First-principles data

Compound & Symmetry & Case & Functional & Remark & Result & lab value \\
\hline
Ge$_6$WZr$_2$ & C222, no. 21 & - & r2SCAN+SOC & - & density of states within about 0.2 eV of the Fermi level 0.248 states/eV per atom & - \\
Ag$_2$PtSn$_4$ & C2/m, no. 12 & - & rev-vdW-DF2 & - & density of states within about 0.2 eV of the Fermi level 0.369 states/eV per atom & - \\
Al$_2$Ga$_3$N$_3$Sb$_2$ & Cm, no. 8 & - & PBEsol & - & density of states within about 0.2 eV of the Fermi level 0.103 states/eV per atom & - \\
BaLi$_4$P$_2$ & Cmmm, no. 65 & - & r2SCAN+D3(BJ) & - & density of states within about 0.2 eV of the Fermi level 0.072 states/eV per atom & - \\
Cu$_2$NbRh$_2$W & Imm2, no. 44 & - & HSE06 & - & density of states within about 0.2 eV of the Fermi level 0.739 states/eV per atom & - \\
AsCa$_2$Pd$_3$ & R$\bar{3}$m, no. 166 & on the lattice of Ca2Ni3As & PBEsol & - & density of states within about 0.2 eV of the Fermi level 0.406 states/eV per atom & - \\
CdI2-type palladium ditelluride & - & - & GW (G0W0@PBE) & - & density of states within about 0.2 eV of the Fermi level 0.432 states/eV per atom; mean Fermi velocity 5.738 10⁵ m/s & - \\
trititanium aluminide (Ti$_3$Al) & Pm$\bar{3}$n, no. 223 & on the lattice of V3Al & PBEsol & - & density of states within about 0.2 eV of the Fermi level 1.161 states/eV per atom & - \\
As$_2$Co$_6$La & P4/mmm, no. 123 & - & BLYP & - & density of states within about 0.2 eV of the Fermi level 1.036 states/eV per atom; spin polarisation near the Fermi level -58.18 %; largest spin moment on one atom 2.010 μB & - \\
Ru2PtAl3 & P4/mmm & at 5 GPa & WC & - & density of states within about 0.2 eV of the Fermi level 0.471 states/eV per atom & - \\
Ag6Cu & R-3 & - & HSE06 & - & density of states within about 0.2 eV of the Fermi level 0.239 states/eV per atom & - \\
GaSbSe$_2$Te & P3m1, no. 156 & - & rev-vdW-DF2 & - & density of states within about 0.2 eV of the Fermi level 0.138 states/eV per atom & - \\
Zr2FeIr2CoAl2 & P-4m2 & - & HSE06 & - & density of states within about 0.2 eV of the Fermi level 0.113 states/eV per atom; spin polarisation near the Fermi level 100 %; largest spin moment on one atom 1.633 μB & - \\
TaMnIrNi & Pmmm & - & PBEsol & - & density of states within about 0.2 eV of the Fermi level 0.863 states/eV per atom; mean Fermi velocity 3.204 10⁵ m/s; spin polarisation near the Fermi level 6.50 %; largest spin moment on one atom 1.961 μB; orbital moment of the most magnetic element 0.019 μB; shear modulus (Hill average) 129.4 GPa & - \\
CsEuTe$_2$ & P6$_3$/mmc, no. 194 & - & PBEsol & - & density of states within about 0.2 eV of the Fermi level 1.342 states/eV per atom; spin polarisation near the Fermi level 82.15 %; largest spin moment on one atom 6.351 μB & - \\
Ag$_2$AlBaMg & I$\bar{4}$m2, no. 119 & -1% uniaxial strain along [110] & r2SCAN & - & density of states within about 0.2 eV of the Fermi level 0.531 states/eV per atom; energy relative to the unstrained cell 0.208 meV/atom; uniaxial stress, positive in tension -0.318 GPa & - \\
FeCo3Pt3 & Cm & - & PBEsol & - & density of states within about 0.2 eV of the Fermi level 0.953 states/eV per atom; spin polarisation near the Fermi level -50.64 %; largest spin moment on one atom 2.796 μB & - \\
Nb$_5$V$_2$ & R$\bar{3}$m, no. 166 & - & PBEsol & - & density of states within about 0.2 eV of the Fermi level 1.518 states/eV per atom & - \\
YPt2Si & P63/mmc & - & PBEsol & - & density of states within about 0.2 eV of the Fermi level 0.416 states/eV per atom & - \\
CoNbSe$_2$ & P$\bar{4}$m2, no. 115 & +2.4% biaxial strain in the (001) plane & rVV10+SOC & - & density of states within about 0.2 eV of the Fermi level 0.807 states/eV per atom; largest spin moment on one atom 0.804 μB; largest orbital moment on one atom, in size 0.033 μB & - \\
Al$_4$NP$_2$Sb & Amm2, no. 38 & - & HSE06 & - & density of states within about 0.2 eV of the Fermi level 0.076 states/eV per atom & - \\
CuLa$_2$Ni & Amm2, no. 38 & +2.25% shear strain between [100] and [001] & r2SCAN & - & density of states within about 0.2 eV of the Fermi level 0.924 states/eV per atom; mean Fermi velocity 3.297 10⁵ m/s; energy relative to the unstrained cell 0.476 meV/atom; shear stress 0.294 GPa & - \\
InPt$_7$ & Fm$\bar{3}$m, no. 225 & on the lattice of Hg7In & r2SCAN & - & density of states within about 0.2 eV of the Fermi level 2.378 states/eV per atom; elastic constant C11 -36.83 GPa; elastic constant C12 -28.13 GPa; elastic constant C44 -25.64 GPa & - \\
titanium disulphide (TiS$_2$) & R$\bar{3}$m, no. 166 & at 1 GPa & rev-vdW-DF2 & - & density of states within about 0.2 eV of the Fermi level 0.180 states/eV per atom; mean Fermi velocity 3.170 10⁵ m/s & - \\
FeNi$_3$ & I4/mmm, no. 139 & on the lattice of FePd3 & PBEsol+SOC & - & density of states within about 0.2 eV of the Fermi level 1.275 states/eV per atom; largest spin moment on one atom 3.084 μB; largest orbital moment on one atom, in size 0.077 μB & unstrained FeNi3 (Pm-3m): ordered moment = 2.75 μB (for Fe, neutron diffraction) \\
ordered Zr$_{1.5}$Ti$_{0.5}$VGe$_2$ & Amm2, no. 38 & - & r2SCAN & - & density of states within about 0.2 eV of the Fermi level 0.547 states/eV per atom & - \\
Co$_3$RuSc$_4$ & P4/mmm, no. 123 & - & LDA & doubtful: the k-mesh, or the interpolation on it, may be too coarse & density of states within about 0.2 eV of the Fermi level 0.379 states/eV per atom & - \\
Co$_2$Ga$_2$Ge & P$\bar{3}$m1, no. 164 & +2% biaxial strain in the (0001) plane, other dimensions held & N12 & - & density of states within about 0.2 eV of the Fermi level 0.697 states/eV per atom; energy relative to the unstrained cell 11.45 meV/atom; mean in-plane stress, positive in tension 6.853 GPa & - \\
AlMg$_2$Si$_2$ & Immm, no. 71 & -1.6% uniaxial strain along [010] & N12-SX & - & density of states within about 0.2 eV of the Fermi level 0.279 states/eV per atom & - \\
rock salt lanthanum monosulphide & - & - & r2SCAN+rVV10 & - & density of states within about 0.2 eV of the Fermi level 0.547 states/eV per atom & - \\
ordered Mg$_3$Ga$_{0.5}$Al$_{0.5}$ & P4/mmm, no. 123 & - & r2SCAN & - & density of states within about 0.2 eV of the Fermi level 0.369 states/eV per atom & - \\
La2Pd4Sn3Si & P-4m2 & - & PBEsol & - & density of states within about 0.2 eV of the Fermi level 0.553 states/eV per atom & - \\